[DFT-HSE06] tetragonal Ag2CuAuI4 [#82]: calculated minimum vertical gap between the valence and conduction bands = 1.94 eV
[DFT-HSE06] monoclinic MgCrMoO4 [#5]: calculated minimum vertical gap between the valence and conduction bands = 2.73 eV, mass density = 5.16 g/cm^3
[DFT-HSE06] tetragonal SnS [#129]: calculated minimum vertical gap between the valence and conduction bands = 1.11 eV [observed: SnS (alpha-SnS, orthorhombic Pnma): smallest direct gap = 1.3 eV (single crystal, 300 K, spectroscopic ellipsometry)]
[DFT-HSE06] monoclinic Sb2As2Se5I2 [#5]: calculated minimum vertical gap between the valence and conduction bands = 1.60 eV
[DFT-HSE06] tetragonal Na2PbSCl2 [#139]: calculated minimum vertical gap between the valence and conduction bands = 1.70 eV
[DFT-HSE06] CuGaGeSiAs4 [I-4]: calculated minimum vertical gap between the valence and conduction bands = 1.11 eV
[DFT-HSE06] monoclinic SrMgZn4P4 [#11]: calculated minimum vertical gap between the valence and conduction bands = 1.45 eV
[DFT-HSE06] Pb2CuIn3S7 [Cm]: calculated minimum vertical gap between the valence and conduction bands = 1.79 eV
[DFT-HSE06] Cs2HfCl4F2 [C2/m]: calculated minimum vertical gap between the valence and conduction bands = 5.71 eV
[DFT-HSE06] trigonal SrCa2Sc6O12 [#147]: calculated minimum vertical gap between the valence and conduction bands = 4.53 eV, mass density = 4.12 g/cm^3, energy relative to the most stable decomposition products = 29 meV per atom
[DFT-HSE06] Li2GePo3 [Cmc21]: calculated minimum vertical gap between the valence and conduction bands = 1.29 eV, mass density = 5.88 g/cm^3, energy relative to the most stable decomposition products = 89 meV per atom
[DFT-HSE06] Rb2I2ClF3 [Pm]: calculated minimum vertical gap between the valence and conduction bands = 3.82 eV
[DFT-HSE06] rhombohedral LiLaS2 [#166]: calculated minimum vertical gap between the valence and conduction bands = 3.60 eV
[DFT-HSE06] RbBr3 [Pnnm]: calculated minimum vertical gap between the valence and conduction bands = 3.44 eV
[DFT-HSE06] trigonal Na2HfF6 [#164]: calculated minimum vertical gap between the valence and conduction bands = 8.63 eV
[DFT-HSE06] orthorhombic In5As3Te3 [#25]: calculated minimum vertical gap between the valence and conduction bands = 0.14 eV, mass density = 5.55 g/cm^3, energy relative to the most stable decomposition products = 5 meV per atom
[DFT-HSE06] tetragonal LiTlTe [#129]: calculated minimum vertical gap between the valence and conduction bands = 1.97 eV
[DFT-HSE06] tetragonal AcHO [#131]: calculated minimum vertical gap between the valence and conduction bands = 4.01 eV
[DFT-HSE06] monoclinic AsOCl [#14]: calculated minimum vertical gap between the valence and conduction bands = 3.72 eV
[DFT-r2SCAN] tetragonal CsNaBaH4 [#107]: calculated minimum vertical gap between the valence and conduction bands = 3.57 eV
[DFT-HSE06] rhombohedral Tl3InCl4 [#166]: calculated minimum vertical gap between the valence and conduction bands = 2.32 eV
[DFT-HSE06] hexagonal RbCdSb [#187]: calculated minimum vertical gap between the valence and conduction bands = 0.76 eV
[DFT-HSE06] hexagonal SrZrN2 [#194]: calculated minimum vertical gap between the valence and conduction bands = 1.87 eV
[DFT-HSE06] KLiBr2 [Fd-3m]: calculated minimum vertical gap between the valence and conduction bands = 5.66 eV
[DFT-HSE06] rhombohedral CsVNF3 [#160]: calculated minimum vertical gap between the valence and conduction bands = 5.44 eV
[DFT-HSE06] cubic RbTl2BSe3 [#198]: calculated minimum vertical gap between the valence and conduction bands = 2.45 eV, calculated Eg (with SOC) = 2.04 eV
[DFT-r2SCAN] rhombohedral Li2GeTeO6 [#146]: calculated minimum vertical gap between the valence and conduction bands = 4.30 eV [observed: band gap = 4.65 eV (powder, diffuse reflectance)]
[DFT-HSE06] (HF)3(NF3) [P21]: calculated minimum vertical gap between the valence and conduction bands = 9.44 eV
[DFT-HSE06] monoclinic PbCuScS3 [#12]: calculated minimum vertical gap between the valence and conduction bands = 2.09 eV
[PBE0] tetragonal Na2SrTa2O7 [#139]: calculated minimum vertical gap between the valence and conduction bands = 5.04 eV, mass density = 6.40 g/cm^3
[DFT-HSE06] HfH2Br2 [P-4m2]: calculated minimum vertical gap between the valence and conduction bands = 3.81 eV
[DFT-HSE06] orthorhombic Rb2P3 [#69]: calculated minimum vertical gap between the valence and conduction bands = 1.37 eV